Computed values

Compound & Space group & Case & Functional & Result & experimental value \\
\hline
cubic AsB & #216 & - & PET-OMAD-S (machine-learned potential) & Hill shear modulus 107.5 GPa; Young's modulus E in the Hill approximation 254.4 GPa; Poisson's ratio (Hill) 0.183; v$_L$ (polycrystal) 7.286 km/s; transverse acoustic velocity v$_T$ in polycrystalline form 4.539 km/s; θ$_D$ from elastic constants 623.3 K & shear modulus 128 GPa (zinc blende, single crystal, from measured elastic constants), Young's modulus 388 GPa (cubic, single crystal), Poisson's ratio 0.22 (cubic), Debye temperature 800 K (zincblende) \\
laurite (RuS$_2$) & - & - & DFT-PBEsol & Hill shear modulus 132.3 GPa; Young's modulus E in the Hill approximation 324.4 GPa; C$_{11}$ 448.1 GPa; C$_{12}$ 71.71 GPa; C$_{44}$ 104.2 GPa & - \\
GeMgN$_2$ & #156 & biaxially strained by -3% in the (0001) plane & DFT-PBEsol & Hill shear modulus 72.78 GPa; Young's modulus E in the Hill approximation 190.6 GPa; C$_{11}$ 303.6 GPa; C$_{12}$ 128.7 GPa; C$_{13}$ 77.70 GPa & - \\
rock-salt SnAs & Fm-3m & - & PET-OMAD-S (machine-learned potential) & Hill shear modulus 29.37 GPa; Young's modulus E in the Hill approximation 77.20 GPa; C$_{11}$ 134.7 GPa; C$_{12}$ 36.55 GPa; C$_{44}$ 20.55 GPa; Poisson's ratio (Hill) 0.314 & - \\
Al$_2$AsP & #160 & - & PET-OMAD-S (machine-learned potential) & Hill shear modulus 38.62 GPa; Young's modulus E in the Hill approximation 98.93 GPa; C$_{11}$ 135.1 GPa; C$_{12}$ 50.48 GPa; C$_{13}$ 40.78 GPa; C$_{33}$ 143.1 GPa & - \\
Al$_3$Rh & #221 & - & PET-OMAD-S (machine-learned potential) & Hill shear modulus 50.42 GPa; Young's modulus E in the Hill approximation 134.7 GPa; C$_{11}$ 198.0 GPa; C$_{12}$ 105.7 GPa; C$_{44}$ 53.48 GPa; Poisson's ratio (Hill) 0.336 & - \\
In$_2$LiRu & #225 & - & PET-OMAD-S (machine-learned potential) & Hill shear modulus 43.12 GPa; Young's modulus E in the Hill approximation 113.7 GPa; C$_{11}$ 130.4 GPa; C$_{12}$ 90.80 GPa; C$_{44}$ 72.10 GPa; Poisson's ratio (Hill) 0.318 & - \\
HI$_3$K$_4$ & #221 & - & PET-OMAD-S (machine-learned potential) & Hill shear modulus 6.78 GPa; Young's modulus E in the Hill approximation 17.33 GPa; max. Γ phonon freq. (computed cell) 212.7 1/cm; Poisson's ratio (Hill) 0.279; v$_L$ (polycrystal) 2.821 km/s; transverse acoustic velocity v$_T$ in polycrystalline form 1.562 km/s & - \\
Al$_3$Cu & #65 & - & PET-OMAD-S (machine-learned potential) & Hill shear modulus 39.36 GPa; Young's modulus E in the Hill approximation 103.2 GPa; Poisson's ratio (Hill) 0.311; v$_L$ (polycrystal) 5.922 km/s; transverse acoustic velocity v$_T$ in polycrystalline form 3.103 km/s; θ$_D$ from elastic constants 422.1 K & - \\
wurtzite CdS & P63mc & - & DFT-PBEsol & Hill shear modulus 17.18 GPa; Young's modulus E in the Hill approximation 47.14 GPa; C$_{11}$ 85.59 GPa; C$_{12}$ 52.50 GPa; C$_{13}$ 45.23 GPa & shear modulus 15 GPa (hexagonal, polycrystal, 293 K), Young's modulus 45 GPa, C11 84.32 GPa (hexagonal, single crystal), C12 53.2 GPa (hexagonal, single crystal, constant electric field), C13 46.38 GPa (quoted from Bolef et al.) \\
rock-salt OZn & #225 & at a pressure of 6 GPa & PET-OMAD-S (machine-learned potential) & Hill shear modulus 80.65 GPa; Young's modulus E in the Hill approximation 215.7 GPa; C$_{11}$ 308.4 GPa; C$_{12}$ 176.9 GPa; C$_{44}$ 92.49 GPa; Poisson's ratio (Hill) 0.337 & OZn (P63mc) at ambient pressure: Young's modulus 120 GPa (303 K); OZn (wurtzite, P63mc) at ambient pressure: shear modulus 43 GPa (single crystal, average computed from measured stiffnesses), Poisson's ratio 0.353 (Voigt average from measured single-crystal stiffnesses) \\
NaTl-type GaLi & - & - & DFT-PBEsol & Hill shear modulus 32.08 GPa; Young's modulus E in the Hill approximation 78.71 GPa; C$_{11}$ 69.49 GPa; C$_{12}$ 37.27 GPa; C$_{44}$ 50.73 GPa; Poisson's ratio (Hill) 0.227 & - \\
AlBPSb & #156 & - & MACE-MPA-0 (machine-learned potential) & Hill shear modulus 41.04 GPa; Young's modulus E in the Hill approximation 106.3 GPa; C$_{11}$ 155.1 GPa; C$_{12}$ 66.87 GPa; C$_{13}$ 42.54 GPa; C$_{33}$ 164.0 GPa & - \\
Br$_3$FNa$_4$ & #221 & - & PET-OMAD-S (machine-learned potential) & Hill shear modulus 14.20 GPa; Young's modulus E in the Hill approximation 35.87 GPa; max. Γ phonon freq. (computed cell) 196.6 1/cm; Poisson's ratio (Hill) 0.263; v$_L$ (polycrystal) 3.787 km/s; transverse acoustic velocity v$_T$ in polycrystalline form 2.147 km/s & - \\
N$_3$Ta$_2$V & #174 & - & MACE-MPA-0 (machine-learned potential) & Hill shear modulus 68.28 GPa; Young's modulus E in the Hill approximation 187.4 GPa; C$_{11}$ 330.2 GPa; C$_{12}$ 248.1 GPa; C$_{13}$ 150.3 GPa; C$_{33}$ 437.9 GPa & - \\
Br$_5$ClCs$_2$Sn & #107 & - & DFT-PBEsol & Hill shear modulus 6.20 GPa; Young's modulus E in the Hill approximation 15.67 GPa; max. Γ phonon freq. (computed cell) 268.9 1/cm; energy of mixing ΔE$_{mix}$ (reference states: Cs$_2$SnCl$_6$ and Cs$_2$SnBr$_6$, both in space group Fm-3m) 2.128 meV per atom; Poisson's ratio (Hill) 0.264; v$_L$ (polycrystal) 2.099 km/s & - \\
TeZn & - & - & PET-OMAD-S (machine-learned potential) & Hill shear modulus 23.45 GPa; Young's modulus E in the Hill approximation 60.68 GPa; E − E$_{WZ}$ -3.33 meV per atom; Poisson's ratio (Hill) 0.294; v$_L$ (polycrystal) 3.749 km/s; transverse acoustic velocity v$_T$ in polycrystalline form 2.025 km/s & shear modulus 23 GPa (polycrystal, 298 K), Young's modulus 60 GPa (polycrystal, 298 K), Poisson's ratio 0.31, longitudinal speed of sound 3.8 km/s (298 K) \\
cubic F$_2$Sr & #225 & - & r2SCAN+rVV10 & Hill shear modulus 35.65 GPa; Young's modulus E in the Hill approximation 92.83 GPa; C$_{11}$ 130.6 GPa; C$_{12}$ 51.89 GPa; C$_{44}$ 33.39 GPa & shear modulus 35 GPa (cubic, polycrystal, 293 K), Young's modulus 88 GPa (298 K), C11 128.2 GPa (fluorite, single crystal, 77 K, ultrasonic), C12 45 GPa, C44 31.9 GPa (298 K, ultrasonic pulse superposition) \\
BNO4 & I-4 & - & DFT-PBEsol & Hill shear modulus 97.43 GPa; Young's modulus E in the Hill approximation 230.5 GPa; C$_{11}$ 245.1 GPa; C$_{12}$ -7.80 GPa; C$_{13}$ 103.2 GPa & - \\
antifluorite Na$_2$S & #225 & biaxially strained by +2% in the (001) plane & DFT-PBEsol & Hill shear modulus 17.67 GPa; Young's modulus E in the Hill approximation 43.31 GPa; strain-induced change in total energy 3.089 meV per atom; average in-plane stress (tensile positive) 1.192 GPa; Poisson's ratio (Hill) 0.226 & - \\
Hf$_2$Ni$_3$S$_2$ & #166 & - & PET-OMat-S (machine-learned potential) & Hill shear modulus 51.28 GPa; Young's modulus E in the Hill approximation 136.6 GPa; C$_{11}$ 189.3 GPa; C$_{12}$ 89.68 GPa; C$_{13}$ 104.1 GPa; C$_{33}$ 267.1 GPa & - \\
PbSb2O6-type O$_6$Sb$_2$Sr & - & - & PET-OMAD-S (machine-learned potential) & Hill shear modulus 44.80 GPa; Young's modulus E in the Hill approximation 115.7 GPa; C$_{11}$ 217.4 GPa; C$_{12}$ 103.1 GPa; C$_{13}$ 49.72 GPa; C$_{33}$ 94.44 GPa & - \\
Hg4Te3Se & P-43m & - & Stillinger-Weber (force field) & Hill shear modulus 15.23 GPa; Young's modulus E in the Hill approximation 41.01 GPa; max. Γ phonon freq. (computed cell) 198.0 1/cm; energy of mixing ΔE$_{mix}$ (reference states: HgTe and HgSe, both in space group F-43m) 5.745 meV per atom; Poisson's ratio (Hill) 0.346; v$_L$ (polycrystal) 2.820 km/s & - \\
GaInN$_2$ & #122 & - & PET-OMAD-S (machine-learned potential) & Hill shear modulus 72.16 GPa; Young's modulus E in the Hill approximation 187.0 GPa; C$_{11}$ 214.7 GPa; C$_{12}$ 123.4 GPa; C$_{13}$ 124.2 GPa; C$_{33}$ 201.2 GPa & - \\
C$_3$Si$_2$Ti & #119 & - & PET-OMAD-S (machine-learned potential) & Hill shear modulus 76.34 GPa; Young's modulus E in the Hill approximation 202.3 GPa; C$_{11}$ 388.3 GPa; C$_{12}$ 51.18 GPa; C$_{13}$ 134.6 GPa; C$_{33}$ 317.2 GPa & - \\
calcite (CCaO$_3$) & - & - & DFT-PBEsol & Hill shear modulus 32.39 GPa; Young's modulus E in the Hill approximation 85.75 GPa; C$_{11}$ 155.7 GPa; C$_{12}$ 64.59 GPa; C$_{13}$ 59.54 GPa & shear modulus 32 GPa (295 K, Voigt-Reuss-Hill average of measured elastic constants), Young's modulus 88.3 GPa (polycrystal, compacted powder, extrapolated to zero porosity, four-point beam bending), C11 137.4 GPa (calcite, single crystal, 298 K), C12 53.9 GPa (calcite), C13 51.1 GPa (calcite) \\
Ga2PAs & R-3m & - & MACE-MPA-0 (machine-learned potential) & Hill shear modulus 41.20 GPa; Young's modulus E in the Hill approximation 106.0 GPa; C$_{11}$ 139.7 GPa; C$_{12}$ 52.93 GPa; C$_{13}$ 60.79 GPa; C$_{33}$ 115.9 GPa & - \\
CdHgSSe & #156 & - & DFT-PBEsol & Hill shear modulus 14.97 GPa; Young's modulus E in the Hill approximation 41.20 GPa; C$_{11}$ 76.43 GPa; C$_{12}$ 48.04 GPa; C$_{13}$ 40.64 GPa; C$_{33}$ 87.37 GPa & - \\
chalcopyrite AlGaN$_2$ & - & - & PET-OMAD-S (machine-learned potential) & Hill shear modulus 106.7 GPa; Young's modulus E in the Hill approximation 269.1 GPa; C$_{11}$ 271.4 GPa; C$_{12}$ 145.4 GPa; C$_{13}$ 145.4 GPa; C$_{33}$ 275.0 GPa & - \\
cubic K$_3$Sb & #225 & - & DFT-PBEsol & Hill shear modulus 7.42 GPa; Young's modulus E in the Hill approximation 19.00 GPa; C$_{11}$ 17.52 GPa; C$_{12}$ 12.88 GPa; C$_{44}$ 15.30 GPa & - \\
Ga$_2$InN$_3$ & #119 & - & DFT-PBEsol & Hill shear modulus 81.59 GPa; Young's modulus E in the Hill approximation 210.6 GPa; C$_{11}$ 303.6 GPa; C$_{12}$ 61.17 GPa; C$_{13}$ 135.6 GPa & - \\
cubic BN & - & biaxially strained by +1% in the (001) plane & DFT-PBEsol & Hill shear modulus 377.4 GPa; Young's modulus E in the Hill approximation 841.7 GPa; strain-induced change in total energy 3.127 meV per atom; average in-plane stress (tensile positive) 8.591 GPa; Poisson's ratio (Hill) 0.115 & unstrained BN (cubic, F-43m): shear modulus 405 GPa (polycrystal, 298 K), Young's modulus 900 GPa, Poisson's ratio 0.12 \\